Simulation summary

alpha-PbO2-type SnO₂, (001) face, 7.9 Å thin film | DFT (r2SCAN) | electron affinity 6.4 eV [lab value: SnO2 (P42/mnm): electron affinity = 4.5 eV]
rutile MgF₂ in P4₂/mnm, (001) face, 10.7 Å thin film | DFT-PBEsol | electron affinity 1.7 eV
gallium aluminum telluride (GaAlTe₂), 2D sheet | HSE06@PBE (remark: doubtful) | electron affinity 3.1 eV
Hf₂TeSe₃, 2D sheet | DFT-PBE | electron affinity 4.9 eV
BP in P6₃/mmc, 2D sheet, 1 ML | DFT (r2SCAN) | electron affinity 4.2 eV
lutetium tantalum oxide (LuTaO₄) in Pc, (010) face, 10.1 Å thin film | DFT (LDA) | electron affinity 3.9 eV
2H-MoTe₂ in P6₃/mmc, 2D sheet, number of layers: 3 | DFT-PBEsol | electron affinity 4.0 eV [lab value: MoTe2 (P63/mmc): electron affinity = 4.14 eV (film, 5.6 nm, UPS valence edge combined with the Tauc gap)]
ScSbSTe₂, 2D sheet | DFT-PBE (remark: doubtful) | electron affinity 2.6 eV
gallium phosphide (GaP), (110) face, 3.8 Å thin film | DFT-PBEsol | electron affinity 3.8 eV [lab value: electron affinity = 3.74 eV ((110) face, photoemission ionisation energy less the band gap)]
strontium indium phosphide (SrIn₂P₂) in P6₃/mmc, (112̄0) face, 8.2 Å thin film | DFT-PBEsol | electron affinity 3.3 eV
zinc-blende SiGe in F4̄3m, (110) face, H-capped slab of thickness 4.0 Å | DFT-PBE | electron affinity 2.9 eV
Si₃GeSn₂ in Imm2, (100) face, H-capped slab of thickness 4.1 Å | DFT (LDA) | electron affinity 3.7 eV